Simulation summary

Formula; Symmetry; System; Theory; Calculated bandgap [eV]; measured
C14H8Se2; P21/c; ε_biax = +2% in the (100) plane, all other strains zero; GW (G0W0 from r2SCAN); 4.26; -
O3Sc2; Pbcn; -; r²SCAN; 4.13; O3Sc2 (bixbyite, Ia-3): band gap = 6.3 eV
MoRb4S4; P-43m; -; PBEsol; 0.23; -
La2LuO6Sc; Pm; -; HSE06; 4.93; -
Al4Ir4Mn2NiPtTi4; I-42m; keeping the Hf4Mn2Ir4NiPtAl4 lattice; HSE03; 0.00; -
Zr2VCo2Cu; P1; -; r²SCAN; 0.00; -
Ag3AuO6; P1; -; HSE06; 1.78; -
Cd5Mg2STe6; Cm; -; HSE06; 1.76; -
ordered ZrSi0.5Ge0.5O4; Pmma; -; DD-r2SCANH; 3.93; -
CSn; P3m1; -; HSE06@PBE; 1.62; -
Sc2VPO8; I-4m2; -; vdW-DF3-opt2; 2.94; ScV0.5P0.5O4 (alloy, I41/amd): band gap = 3.46 eV (295 K, diffuse reflectance)
NbO6Sr2Ti; Fm-3m; -; HSE06; 0.00; -